Relaxed structures from a DFT study of K on Mo's site in MoTe2 (P63/mmc)

They can include metastable forms and reference structures, such as a clean host or a free molecule. Learned potentials proposed many of the starting structures, and made any amorphous part.

A periodic cell (KMo17Te36, net moment 1 μB), relaxed in r2SCAN+rVV10 with forces of up to 0.10 eV/Å left:
54
Lattice="10.6266 0 0 5.3133 9.2029 0 0 0 14.1809" pbc="T T T"
Te 5.301 0.977 1.565
Te 8.921 7.187 1.64
Te 12.36 7.167 1.562
Te 1.903 0.935 1.67
Te 8.706 0.916 1.731
Te 3.476 4.043 1.729
Te 7.131 4.064 1.739
Te 10.638 4.265 1.669
Te 5.321 7.186 1.737
Mo 3.711 1.938 3.47
Mo 6.887 1.937 3.473
Mo 5.283 5.08 3.472
Mo 8.879 5.254 3.496
Mo 12.415 5.317 3.477
Mo 13.997 8.028 3.478
Mo 7.224 8.111 3.489
Mo 10.68 8.201 3.508
K 10.627 2.062 3.825
Te 3.483 4.042 5.241
Te 7.118 4.051 5.226
Te 5.316 7.171 5.229
Te 8.908 7.181 5.336
Te 8.472 0.777 5.438
Te 5.314 0.983 5.441
Te 2.144 0.822 5.478
Te 10.66 4.52 5.497
Te 12.373 7.17 5.454
Te 10.623 2.048 8.821
Te 3.542 2.058 8.842
Te 7.08 2.054 8.842
Te 5.312 5.117 8.822
Te 8.841 5.117 8.837
Te 12.404 5.116 8.841
Te 7.075 8.176 8.837
Te 10.62 8.185 8.842
Te 14.175 8.183 8.839
Mo 1.77 1.03 10.624
Mo 5.313 1.034 10.629
Mo 8.861 1.032 10.626
Mo 3.553 4.103 10.632
Mo 7.078 4.102 10.633
Mo 10.626 4.096 10.621
Mo 5.314 7.155 10.631
Mo 8.851 7.162 10.629
Mo 12.405 7.166 10.627
Te 3.536 2.05 12.419
Te 7.086 2.047 12.422
Te 10.624 2.05 12.422
Te 5.312 5.116 12.436
Te 8.852 5.114 12.42
Te 12.397 5.115 12.415
Te 7.079 8.183 12.42
Te 10.626 8.182 12.408
Te 14.17 8.187 12.421

A periodic cell (KMo17Te36, charge -1, net moment 2 μB), relaxed in r2SCAN+rVV10:
54
Lattice="10.6266 0 0 5.3133 9.2029 0 0 0 14.1809" pbc="T T T"
Te 1.936 0.881 1.59
Te 8.609 0.881 1.559
Te 10.586 4.298 1.636
Te 8.845 7.148 1.644
Te 5.261 0.983 1.734
Te 12.338 7.138 1.695
Te 3.505 4.077 1.76
Te 7.089 4.071 1.77
Te 5.286 7.202 1.79
Mo 3.544 1.997 3.531
Mo 7.016 1.973 3.521
Mo 5.293 5.107 3.531
Mo 8.844 5.242 3.533
Mo 12.354 5.164 3.527
Mo 7.212 8.113 3.527
Mo 10.564 8.113 3.528
Mo 14.015 8.145 3.532
K 10.584 1.979 3.563
Te 5.279 0.98 5.32
Te 3.505 4.073 5.301
Te 7.088 4.063 5.287
Te 5.289 7.206 5.272
Te 12.332 7.127 5.363
Te 8.847 7.15 5.415
Te 1.97 0.867 5.476
Te 8.584 0.864 5.522
Te 10.582 4.316 5.451
Te 3.55 2.046 8.84
Te 7.084 2.046 8.843
Te 10.633 2.041 8.838
Te 5.319 5.112 8.832
Te 8.856 5.11 8.839
Te 12.406 5.11 8.837
Te 7.087 8.175 8.844
Te 10.631 8.18 8.84
Te 14.174 8.173 8.84
Mo 1.785 1.023 10.635
Mo 5.32 1.026 10.633
Mo 8.859 1.022 10.633
Mo 3.555 4.094 10.633
Mo 7.087 4.094 10.634
Mo 10.636 4.094 10.63
Mo 5.321 7.152 10.634
Mo 8.862 7.157 10.633
Mo 12.406 7.156 10.632
Te 3.55 2.046 12.43
Te 7.085 2.044 12.428
Te 10.631 2.044 12.426
Te 5.319 5.11 12.435
Te 8.859 5.109 12.422
Te 12.404 5.11 12.425
Te 7.088 8.173 12.426
Te 10.632 8.179 12.424
Te 14.174 8.173 12.424

A periodic cell (KMo37Te76, charge -2, net moment 1 μB), relaxed in r2SCAN+rVV10 with forces of up to 0.11 eV/Å left:
114
Lattice="-12.3977 -9.2029 0 -14.1688 6.1353 0 -7.0844 0 -14.1809" pbc="T T T"
Te -19.494 -4.766 -12.535
Te -31.574 -2.224 -12.534
Te -28.19 -2.11 -12.474
Te -10.738 -2.126 -12.456
Te -21.268 -1.897 -12.45
Te -17.7 -1.905 -12.485
Te -9.117 0.866 -12.521
Te -15.934 1.024 -12.456
Te -12.498 0.97 -12.468
Te -17.6 4.02 -12.462
Te -16.044 -5.179 -12.358
Te -26.491 -5.139 -12.435
Te -22.949 -5.149 -12.388
Te -24.736 -2.055 -12.437
Te -14.221 -2.095 -12.436
Te -26.611 0.98 -12.441
Te -23.05 1.084 -12.44
Te -19.496 1.097 -12.436
Te -21.263 4.173 -12.38
Mo -15.746 -7.321 -10.637
K -19.439 -7.137 -10.638
Mo -28.249 -4.13 -10.636
Mo -24.737 -4.099 -10.637
Mo -14.203 -4.133 -10.636
Mo -21.246 -3.893 -10.638
Mo -17.751 -3.844 -10.636
Mo -26.502 -1.062 -10.636
Mo -12.472 -1.061 -10.636
Mo -9.036 -1.097 -10.636
Mo -15.946 -0.99 -10.637
Mo -23.025 -0.936 -10.636
Mo -19.465 -0.93 -10.637
Mo -10.781 1.938 -10.636
Mo -24.869 2.012 -10.635
Mo -17.672 2.026 -10.636
Mo -14.191 2.018 -10.636
Mo -21.276 2.092 -10.636
Mo -19.306 5.011 -10.635
Te -16.044 -5.18 -8.915
Te -22.947 -5.147 -8.887
Te -7.093 -1.963 -8.891
Te -12.442 -5.157 -8.83
Te -28.191 -2.11 -8.799
Te -24.736 -2.055 -8.835
Te -14.221 -2.095 -8.837
Te -10.737 -2.125 -8.816
Te -21.268 -1.899 -8.824
Te -17.701 -1.906 -8.789
Te -9.113 0.87 -8.753
Te -15.934 1.023 -8.817
Te -12.497 0.969 -8.805
Te -23.049 1.083 -8.831
Te -19.496 1.096 -8.836
Te -17.599 4.019 -8.809
Te -14.093 4.064 -8.837
Te -17.406 -8.359 -8.739
Te -19.494 -4.766 -8.738
Te -19.479 -7.158 -5.369
Te -21.262 -4.083 -5.351
Te -17.701 -4.086 -5.353
Te -8.857 -1.033 -5.353
Te -5.312 -1.033 -5.35
Te -10.634 2.048 -5.354
Te -15.926 -7.157 -5.345
Te -12.395 -7.158 -5.318
Te -24.795 -4.086 -5.339
Te -14.166 -4.093 -5.338
Te -10.634 -4.095 -5.333
Te -23.03 -1.024 -5.333
Te -19.483 -1.021 -5.344
Te -15.935 -1.02 -5.339
Te -12.399 -1.025 -5.342
Te -21.257 2.044 -5.346
Te -17.712 2.044 -5.339
Te -14.171 2.049 -5.34
Te -15.939 5.115 -5.336
Mo -19.481 -5.109 -3.566
Mo -8.857 1.021 -3.567
Mo -5.311 1.02 -3.562
Mo -14.171 -8.183 -3.527
Mo -23.026 -5.114 -3.546
Mo -15.94 -5.112 -3.545
Mo -12.401 -5.11 -3.524
Mo -8.855 -5.112 -3.543
Mo -24.791 -2.049 -3.525
Mo -21.253 -2.043 -3.544
Mo -17.709 -2.045 -3.548
Mo -14.17 -2.047 -3.543
Mo -10.627 -2.045 -3.544
Mo -7.085 -2.05 -3.547
Mo -19.486 1.023 -3.546
Mo -15.94 1.024 -3.542
Mo -12.401 1.024 -3.547
Mo -17.712 4.089 -3.544
Mo -14.168 4.09 -3.542
Te -21.248 -4.095 -1.755
Te -17.715 -4.093 -1.753
Te -19.478 -1.021 -1.751
Te -8.852 -1.017 -1.758
Te -5.315 -1.019 -1.753
Te -10.621 2.04 -1.758
Te -7.085 2.047 -1.771
Te -15.952 -7.156 -1.745
Te -12.397 -7.16 -1.722
Te -24.793 -4.101 -1.737
Te -14.178 -4.087 -1.736
Te -10.619 -4.086 -1.738
Te -7.086 -4.092 -1.744
Te -23.016 -1.019 -1.736
Te -15.942 -1.021 -1.748
Te -12.399 -1.021 -1.747
Te -17.714 2.043 -1.749
Te -14.168 2.047 -1.743
Te -15.941 5.104 -1.736

A periodic cell (KMo37Te76, charge +2, net moment 1 μB), relaxed in r2SCAN+rVV10:
114
Lattice="-12.3977 -9.2029 0 -14.1688 6.1353 0 -7.0844 0 -14.1809" pbc="T T T"
Te -19.459 -4.546 -12.6
Te -31.365 -2.304 -12.595
Te -9.304 0.757 -12.597
Te -26.462 -5.123 -12.379
Te -22.91 -5.137 -12.361
Te -16.01 -5.149 -12.353
Te -28.131 -2.102 -12.43
Te -14.209 -2.08 -12.381
Te -10.757 -2.148 -12.435
Te -24.712 -2.033 -12.384
Te -17.67 -1.853 -12.44
Te -21.247 -1.844 -12.436
Te -26.577 0.999 -12.381
Te -15.917 1.042 -12.366
Te -12.522 0.967 -12.424
Te -23.015 1.091 -12.377
Te -19.468 1.121 -12.38
Te -17.546 4.017 -12.445
Te -21.23 4.209 -12.359
K -19.455 -7.143 -11.099
Mo -15.706 -7.269 -10.615
Mo -28.242 -4.116 -10.584
Mo -24.705 -4.079 -10.583
Mo -14.179 -4.114 -10.586
Mo -21.228 -3.836 -10.61
Mo -17.695 -3.828 -10.609
Mo -12.45 -1.056 -10.58
Mo -9.033 -1.128 -10.615
Mo -26.488 -1.035 -10.57
Mo -22.994 -0.951 -10.572
Mo -15.93 -1 -10.558
Mo -19.449 -0.923 -10.58
Mo -24.825 2.033 -10.566
Mo -10.783 1.957 -10.607
Mo -21.241 2.12 -10.582
Mo -17.677 2.076 -10.56
Mo -14.155 2.051 -10.56
Mo -19.26 5.003 -10.604
Te -17.517 -8.255 -8.867
Te -16.005 -5.151 -8.865
Te -22.904 -5.136 -8.851
Te -19.46 -4.907 -8.866
Te -7.064 -1.927 -8.85
Te -8.99 0.94 -8.858
Te -12.415 -5.131 -8.767
Te -14.195 -2.09 -8.768
Te -24.719 -2.042 -8.772
Te -15.919 1.044 -8.758
Te -23.009 1.09 -8.773
Te -19.48 1.112 -8.771
Te -14.066 4.098 -8.774
Te -28.201 -2.086 -8.745
Te -10.707 -2.094 -8.745
Te -21.233 -1.902 -8.741
Te -17.694 -1.919 -8.721
Te -12.455 0.981 -8.743
Te -17.584 4.061 -8.728
Te -19.476 -7.158 -5.356
Te -15.924 -7.166 -5.33
Te -12.391 -7.158 -5.296
Te -24.792 -4.079 -5.319
Te -21.252 -4.081 -5.345
Te -17.705 -4.085 -5.349
Te -14.16 -4.095 -5.322
Te -10.63 -4.098 -5.315
Te -23.032 -1.023 -5.315
Te -19.485 -1.015 -5.328
Te -15.932 -1.016 -5.33
Te -12.395 -1.023 -5.329
Te -8.854 -1.026 -5.344
Te -5.305 -1.027 -5.339
Te -21.256 2.047 -5.332
Te -17.712 2.048 -5.326
Te -10.627 2.047 -5.346
Te -14.17 2.056 -5.329
Te -15.936 5.119 -5.311
Mo -19.475 -5.109 -3.56
Mo -8.852 1.022 -3.56
Mo -5.313 1.022 -3.55
Mo -14.167 -8.179 -3.508
Mo -23.014 -5.114 -3.544
Mo -15.944 -5.109 -3.547
Mo -12.396 -5.11 -3.508
Mo -8.848 -5.108 -3.529
Mo -24.789 -2.044 -3.503
Mo -21.248 -2.047 -3.536
Mo -17.706 -2.045 -3.547
Mo -14.167 -2.04 -3.538
Mo -10.621 -2.038 -3.538
Mo -7.082 -2.043 -3.542
Mo -19.482 1.029 -3.534
Mo -15.937 1.026 -3.535
Mo -12.396 1.027 -3.543
Mo -17.713 4.089 -3.529
Mo -14.162 4.087 -3.528
Te -8.846 -1.01 -1.75
Te -10.617 2.038 -1.754
Te -7.087 2.05 -1.761
Te -12.396 -7.156 -1.699
Te -15.959 -7.147 -1.744
Te -24.78 -4.11 -1.735
Te -21.238 -4.099 -1.749
Te -17.714 -4.091 -1.748
Te -14.186 -4.08 -1.74
Te -10.611 -4.076 -1.735
Te -7.079 -4.082 -1.735
Te -23.002 -1.016 -1.732
Te -19.471 -1.022 -1.745
Te -15.942 -1.02 -1.742
Te -12.395 -1.016 -1.742
Te -5.317 -1.016 -1.744
Te -17.71 2.041 -1.737
Te -14.163 2.041 -1.735
Te -15.938 5.099 -1.731

A periodic cell (KMo37Te76, charge -3, net moment 2 μB), relaxed in r2SCAN+rVV10:
114
Lattice="-12.3977 -9.2029 0 -14.1688 6.1353 0 -7.0844 0 -14.1809" pbc="T T T"
Te -19.499 -4.795 -12.559
Te -31.61 -2.207 -12.558
Te -28.217 -2.119 -12.479
Te -10.749 -2.13 -12.455
Te -21.274 -1.923 -12.457
Te -17.728 -1.919 -12.481
Te -9.113 0.865 -12.516
Te -15.953 1.017 -12.455
Te -12.508 0.955 -12.462
Te -17.625 4.032 -12.461
Te -26.507 -5.151 -12.433
Te -22.961 -5.167 -12.375
Te -24.749 -2.066 -12.434
Te -14.242 -2.103 -12.436
Te -26.627 0.969 -12.439
Te -23.06 1.069 -12.438
Te -19.51 1.092 -12.435
Te -21.272 4.166 -12.379
Te -16.061 -5.184 -12.348
Mo -15.756 -7.325 -10.636
K -19.444 -7.132 -10.635
Mo -28.266 -4.131 -10.636
Mo -24.759 -4.108 -10.634
Mo -14.216 -4.135 -10.636
Mo -21.262 -3.897 -10.635
Mo -17.77 -3.854 -10.635
Mo -26.526 -1.071 -10.636
Mo -12.489 -1.074 -10.636
Mo -9.042 -1.117 -10.636
Mo -23.036 -0.954 -10.635
Mo -15.965 -0.998 -10.637
Mo -19.489 -0.939 -10.636
Mo -10.79 1.92 -10.635
Mo -24.881 1.996 -10.636
Mo -17.691 2.026 -10.637
Mo -14.207 2.006 -10.636
Mo -21.289 2.082 -10.636
Mo -19.328 5.016 -10.637
Te -22.961 -5.167 -8.895
Te -16.061 -5.184 -8.923
Te -7.103 -1.968 -8.893
Te -12.459 -5.167 -8.833
Te -28.217 -2.12 -8.794
Te -24.751 -2.064 -8.835
Te -14.243 -2.103 -8.837
Te -10.748 -2.129 -8.817
Te -21.274 -1.923 -8.812
Te -17.727 -1.918 -8.792
Te -9.113 0.864 -8.754
Te -15.954 1.015 -8.82
Te -12.509 0.954 -8.809
Te -23.06 1.07 -8.833
Te -19.511 1.092 -8.838
Te -17.625 4.031 -8.814
Te -14.111 4.052 -8.837
Te -17.44 -8.343 -8.715
Te -19.498 -4.794 -8.709
Te -19.479 -7.157 -5.367
Te -21.262 -4.082 -5.351
Te -17.7 -4.084 -5.354
Te -8.856 -1.032 -5.355
Te -5.312 -1.031 -5.351
Te -10.635 2.05 -5.355
Te -15.926 -7.154 -5.346
Te -12.394 -7.158 -5.321
Te -24.794 -4.084 -5.341
Te -14.167 -4.093 -5.341
Te -10.634 -4.095 -5.338
Te -23.029 -1.023 -5.337
Te -19.483 -1.02 -5.345
Te -15.935 -1.019 -5.34
Te -12.399 -1.026 -5.345
Te -21.255 2.045 -5.349
Te -17.713 2.044 -5.342
Te -14.172 2.051 -5.342
Te -15.939 5.116 -5.338
Mo -19.48 -5.106 -3.565
Mo -8.858 1.022 -3.567
Mo -5.31 1.021 -3.562
Mo -14.171 -8.182 -3.53
Mo -23.027 -5.112 -3.545
Mo -15.939 -5.109 -3.544
Mo -12.4 -5.107 -3.528
Mo -8.854 -5.11 -3.546
Mo -24.789 -2.048 -3.527
Mo -21.253 -2.042 -3.544
Mo -17.708 -2.044 -3.548
Mo -14.169 -2.045 -3.543
Mo -10.626 -2.045 -3.546
Mo -7.084 -2.049 -3.546
Mo -19.485 1.024 -3.545
Mo -15.939 1.026 -3.543
Mo -12.4 1.024 -3.549
Mo -17.712 4.089 -3.545
Mo -14.167 4.091 -3.544
Te -21.247 -4.094 -1.754
Te -17.715 -4.092 -1.751
Te -8.852 -1.015 -1.758
Te -5.316 -1.018 -1.752
Te -10.622 2.04 -1.757
Te -7.087 2.049 -1.771
Te -15.952 -7.156 -1.745
Te -12.398 -7.158 -1.727
Te -24.793 -4.099 -1.737
Te -14.178 -4.086 -1.737
Te -10.619 -4.084 -1.74
Te -7.087 -4.091 -1.743
Te -23.015 -1.016 -1.737
Te -19.478 -1.022 -1.75
Te -15.941 -1.02 -1.746
Te -12.397 -1.019 -1.748
Te -17.715 2.045 -1.747
Te -14.167 2.048 -1.743
Te -15.942 5.105 -1.738

A periodic cell (KMo37Te76, charge +1), relaxed in r2SCAN+rVV10:
114
Lattice="-12.3977 -9.2029 0 -14.1688 6.1353 0 -7.0844 0 -14.1809" pbc="T T T"
Te -19.478 -4.61 -12.585
Te -31.433 -2.286 -12.585
Te -9.282 0.766 -12.582
Te -22.919 -5.159 -12.354
Te -16.021 -5.163 -12.366
Te -26.477 -5.138 -12.388
Te -10.761 -2.155 -12.434
Te -28.154 -2.116 -12.438
Te -24.728 -2.056 -12.395
Te -14.223 -2.095 -12.395
Te -21.263 -1.875 -12.435
Te -17.693 -1.875 -12.443
Te -26.594 0.979 -12.393
Te -15.936 1.031 -12.38
Te -12.527 0.955 -12.435
Te -23.034 1.074 -12.384
Te -19.492 1.109 -12.394
Te -17.579 4.017 -12.444
Te -21.247 4.2 -12.36
K -19.48 -7.16 -10.971
Mo -15.733 -7.287 -10.628
Mo -28.257 -4.134 -10.591
Mo -24.721 -4.096 -10.589
Mo -14.201 -4.133 -10.598
Mo -21.242 -3.852 -10.601
Mo -17.718 -3.855 -10.621
Mo -26.498 -1.055 -10.581
Mo -12.467 -1.068 -10.591
Mo -9.05 -1.136 -10.614
Mo -23.014 -0.968 -10.579
Mo -15.943 -1.01 -10.578
Mo -19.474 -0.931 -10.592
Mo -10.809 1.936 -10.599
Mo -24.848 2.017 -10.58
Mo -14.167 2.034 -10.573
Mo -21.258 2.111 -10.591
Mo -17.698 2.061 -10.576
Mo -19.28 4.999 -10.595
Te -16.028 -5.173 -8.873
Te -17.498 -8.292 -8.816
Te -22.922 -5.155 -8.846
Te -12.434 -5.149 -8.78
Te -19.477 -4.878 -8.817
Te -28.216 -2.101 -8.755
Te -24.735 -2.059 -8.775
Te -14.216 -2.106 -8.783
Te -10.728 -2.116 -8.753
Te -7.083 -1.938 -8.847
Te -9.046 0.906 -8.816
Te -15.938 1.026 -8.774
Te -23.03 1.077 -8.785
Te -19.5 1.101 -8.78
Te -14.084 4.077 -8.78
Te -21.252 -1.909 -8.748
Te -17.711 -1.93 -8.746
Te -12.49 0.959 -8.743
Te -17.598 4.04 -8.737
Te -19.479 -7.157 -5.353
Te -15.927 -7.162 -5.329
Te -12.393 -7.159 -5.298
Te -24.79 -4.083 -5.322
Te -21.253 -4.083 -5.34
Te -17.706 -4.085 -5.343
Te -14.163 -4.095 -5.321
Te -10.634 -4.097 -5.316
Te -23.031 -1.024 -5.316
Te -19.482 -1.018 -5.326
Te -15.935 -1.019 -5.326
Te -12.399 -1.025 -5.325
Te -8.858 -1.028 -5.339
Te -5.309 -1.027 -5.338
Te -21.257 2.047 -5.333
Te -17.713 2.045 -5.326
Te -14.172 2.049 -5.329
Te -10.633 2.044 -5.341
Te -15.937 5.119 -5.315
Mo -19.478 -5.11 -3.55
Mo -8.855 1.023 -3.553
Mo -14.169 -8.181 -3.509
Mo -23.018 -5.116 -3.539
Mo -15.945 -5.111 -3.539
Mo -12.398 -5.112 -3.507
Mo -8.85 -5.109 -3.53
Mo -24.79 -2.048 -3.507
Mo -21.25 -2.046 -3.533
Mo -17.707 -2.046 -3.536
Mo -14.171 -2.043 -3.53
Mo -10.625 -2.041 -3.532
Mo -7.084 -2.047 -3.538
Mo -19.485 1.026 -3.532
Mo -15.94 1.026 -3.53
Mo -12.4 1.024 -3.535
Mo -5.315 1.021 -3.547
Mo -17.714 4.088 -3.531
Mo -14.164 4.086 -3.532
Te -7.087 2.048 -1.756
Te -15.959 -7.151 -1.739
Te -12.397 -7.159 -1.701
Te -24.787 -4.11 -1.733
Te -21.244 -4.096 -1.744
Te -17.714 -4.093 -1.74
Te -14.187 -4.085 -1.733
Te -10.614 -4.079 -1.73
Te -7.084 -4.085 -1.731
Te -23.007 -1.016 -1.728
Te -19.476 -1.022 -1.74
Te -15.943 -1.018 -1.736
Te -12.398 -1.018 -1.737
Te -8.849 -1.013 -1.747
Te -5.318 -1.019 -1.742
Te -17.715 2.043 -1.735
Te -14.167 2.045 -1.73
Te -10.62 2.04 -1.747
Te -15.939 5.097 -1.731

A periodic cell (KMo37Te76, charge -2, net moment 1 μB), relaxed in r2SCAN+rVV10:
114
Lattice="-12.3977 -9.2029 0 -14.1688 6.1353 0 -7.0844 0 -14.1809" pbc="T T T"
Te -9.151 0.847 -12.55
Te -19.482 -4.79 -12.543
Te -31.593 -2.195 -12.541
Te -28.214 -2.096 -12.459
Te -10.741 -2.127 -12.465
Te -21.262 -1.907 -12.466
Te -17.71 -1.929 -12.462
Te -15.943 1.026 -12.457
Te -12.509 0.963 -12.467
Te -17.602 4.034 -12.467
Te -22.926 -5.166 -12.37
Te -16.006 -5.155 -12.385
Te -26.492 -5.132 -12.433
Te -24.732 -2.061 -12.438
Te -14.225 -2.094 -12.438
Te -26.6 0.981 -12.44
Te -23.038 1.08 -12.44
Te -19.494 1.096 -12.434
Te -21.254 4.193 -12.374
Mo -15.771 -7.257 -10.636
K -19.495 -7.161 -10.639
Mo -28.258 -4.126 -10.636
Mo -24.733 -4.103 -10.635
Mo -14.196 -4.127 -10.635
Mo -21.226 -3.876 -10.636
Mo -17.715 -3.901 -10.635
Mo -26.498 -1.059 -10.637
Mo -12.474 -1.071 -10.637
Mo -9.046 -1.113 -10.637
Mo -23.017 -0.951 -10.636
Mo -15.943 -0.986 -10.637
Mo -19.484 -0.936 -10.636
Mo -10.794 1.918 -10.635
Mo -24.851 2.007 -10.636
Mo -17.677 2.038 -10.637
Mo -14.201 2.026 -10.636
Mo -21.271 2.098 -10.637
Mo -19.293 5.033 -10.636
Te -22.924 -5.165 -8.9
Te -16.005 -5.156 -8.886
Te -7.085 -1.943 -8.899
Te -12.43 -5.157 -8.833
Te -28.214 -2.096 -8.813
Te -24.733 -2.059 -8.834
Te -14.224 -2.093 -8.835
Te -10.739 -2.126 -8.809
Te -21.261 -1.907 -8.805
Te -17.708 -1.929 -8.81
Te -15.943 1.025 -8.817
Te -12.509 0.961 -8.806
Te -23.037 1.079 -8.832
Te -19.494 1.098 -8.839
Te -17.601 4.033 -8.805
Te -14.094 4.07 -8.837
Te -17.428 -8.33 -8.733
Te -19.481 -4.792 -8.729
Te -9.148 0.849 -8.724
Te -19.48 -7.157 -5.368
Te -17.699 -4.085 -5.353
Te -8.857 -1.036 -5.352
Te -5.311 -1.033 -5.35
Te -10.637 2.05 -5.352
Te -15.925 -7.157 -5.344
Te -12.395 -7.159 -5.318
Te -24.794 -4.085 -5.338
Te -21.262 -4.082 -5.35
Te -14.164 -4.094 -5.337
Te -10.634 -4.097 -5.333
Te -23.031 -1.023 -5.333
Te -19.482 -1.021 -5.344
Te -15.935 -1.02 -5.339
Te -12.4 -1.026 -5.342
Te -21.256 2.044 -5.346
Te -17.712 2.043 -5.34
Te -14.171 2.05 -5.341
Te -15.937 5.116 -5.336
Mo -19.479 -5.107 -3.566
Mo -8.858 1.02 -3.568
Mo -5.312 1.021 -3.563
Mo -14.171 -8.183 -3.527
Mo -23.026 -5.112 -3.544
Mo -15.939 -5.11 -3.546
Mo -12.399 -5.11 -3.525
Mo -8.853 -5.111 -3.543
Mo -24.79 -2.048 -3.525
Mo -21.252 -2.042 -3.545
Mo -17.708 -2.044 -3.547
Mo -14.169 -2.046 -3.542
Mo -10.627 -2.045 -3.545
Mo -7.084 -2.049 -3.546
Mo -19.485 1.022 -3.546
Mo -15.939 1.025 -3.543
Mo -12.401 1.023 -3.547
Mo -17.711 4.088 -3.545
Mo -14.166 4.09 -3.543
Te -21.246 -4.094 -1.755
Te -17.713 -4.093 -1.752
Te -8.852 -1.016 -1.758
Te -5.315 -1.018 -1.754
Te -10.621 2.039 -1.76
Te -7.087 2.047 -1.773
Te -15.955 -7.155 -1.748
Te -12.398 -7.16 -1.724
Te -24.792 -4.101 -1.736
Te -14.177 -4.087 -1.737
Te -10.618 -4.086 -1.739
Te -7.084 -4.092 -1.745
Te -23.014 -1.019 -1.737
Te -19.477 -1.023 -1.75
Te -15.941 -1.02 -1.748
Te -12.397 -1.02 -1.747
Te -17.714 2.043 -1.749
Te -14.167 2.047 -1.743
Te -15.941 5.102 -1.739

A periodic cell (KMo37Te76, net moment 1 μB), relaxed in r2SCAN+rVV10:
114
Lattice="-12.3977 -9.2029 0 -14.1688 6.1353 0 -7.0844 0 -14.1809" pbc="T T T"
Te -19.498 -4.67 -12.571
Te -31.487 -2.277 -12.578
Te -9.199 0.822 -12.565
Te -28.186 -2.111 -12.452
Te -17.703 -1.902 -12.451
Te -26.501 -5.143 -12.413
Te -22.962 -5.141 -12.389
Te -14.227 -2.103 -12.411
Te -10.746 -2.138 -12.435
Te -24.745 -2.05 -12.407
Te -21.276 -1.877 -12.443
Te -26.614 0.984 -12.413
Te -15.94 1.015 -12.411
Te -12.519 0.961 -12.44
Te -23.051 1.075 -12.419
Te -19.499 1.095 -12.406
Te -17.584 4 -12.447
Te -21.254 4.171 -12.382
Te -16.051 -5.181 -12.344
K -19.438 -7.147 -10.839
Mo -15.744 -7.306 -10.609
Mo -28.26 -4.127 -10.608
Mo -24.75 -4.104 -10.615
Mo -14.213 -4.136 -10.605
Mo -21.268 -3.882 -10.643
Mo -17.746 -3.857 -10.604
Mo -12.474 -1.07 -10.61
Mo -9.029 -1.103 -10.627
Mo -26.52 -1.049 -10.603
Mo -15.944 -1.01 -10.598
Mo -23.024 -0.947 -10.603
Mo -19.475 -0.942 -10.609
Mo -10.778 1.948 -10.631
Mo -24.857 2.001 -10.604
Mo -17.687 2.037 -10.598
Mo -14.192 2.028 -10.6
Mo -21.286 2.096 -10.614
Mo -19.306 5.002 -10.636
Te -16.041 -5.178 -8.872
Te -22.948 -5.146 -8.873
Te -7.082 -1.955 -8.872
Te -17.455 -8.326 -8.774
Te -12.442 -5.15 -8.797
Te -19.492 -4.832 -8.783
Te -28.2 -2.108 -8.763
Te -24.744 -2.057 -8.807
Te -14.217 -2.101 -8.799
Te -10.724 -2.117 -8.791
Te -21.262 -1.925 -8.786
Te -17.708 -1.913 -8.759
Te -9.058 0.902 -8.796
Te -15.939 1.019 -8.787
Te -12.483 0.97 -8.785
Te -23.044 1.076 -8.796
Te -19.51 1.094 -8.807
Te -17.613 4.037 -8.775
Te -14.099 4.067 -8.801
Te -19.479 -7.157 -5.359
Te -15.926 -7.161 -5.336
Te -12.393 -7.158 -5.307
Te -24.793 -4.083 -5.328
Te -21.259 -4.083 -5.343
Te -17.706 -4.083 -5.348
Te -14.165 -4.094 -5.328
Te -10.635 -4.096 -5.325
Te -23.031 -1.024 -5.324
Te -19.484 -1.018 -5.335
Te -15.935 -1.018 -5.332
Te -12.399 -1.025 -5.335
Te -8.858 -1.029 -5.347
Te -5.311 -1.03 -5.342
Te -21.257 2.046 -5.339
Te -17.713 2.045 -5.332
Te -14.171 2.049 -5.334
Te -10.634 2.046 -5.347
Te -15.938 5.118 -5.323
Mo -19.481 -5.109 -3.557
Mo -8.856 1.022 -3.559
Mo -5.314 1.02 -3.553
Mo -14.17 -8.181 -3.517
Mo -23.022 -5.116 -3.542
Mo -15.945 -5.111 -3.543
Mo -12.399 -5.11 -3.515
Mo -8.853 -5.109 -3.537
Mo -24.79 -2.048 -3.514
Mo -21.251 -2.044 -3.538
Mo -17.709 -2.043 -3.543
Mo -14.17 -2.043 -3.537
Mo -10.626 -2.043 -3.54
Mo -7.085 -2.047 -3.543
Mo -19.486 1.025 -3.539
Mo -15.94 1.026 -3.536
Mo -12.401 1.023 -3.541
Mo -17.714 4.089 -3.537
Mo -14.166 4.087 -3.536
Te -8.852 -1.014 -1.752
Te -10.622 2.039 -1.752
Te -7.088 2.048 -1.763
Te -15.958 -7.153 -1.743
Te -12.396 -7.158 -1.711
Te -24.789 -4.108 -1.735
Te -21.247 -4.095 -1.749
Te -17.716 -4.091 -1.748
Te -14.185 -4.084 -1.737
Te -10.616 -4.08 -1.735
Te -7.086 -4.088 -1.738
Te -23.009 -1.015 -1.734
Te -19.478 -1.021 -1.745
Te -15.943 -1.019 -1.742
Te -12.398 -1.019 -1.742
Te -5.318 -1.019 -1.746
Te -17.716 2.044 -1.741
Te -14.168 2.046 -1.737
Te -15.941 5.1 -1.734
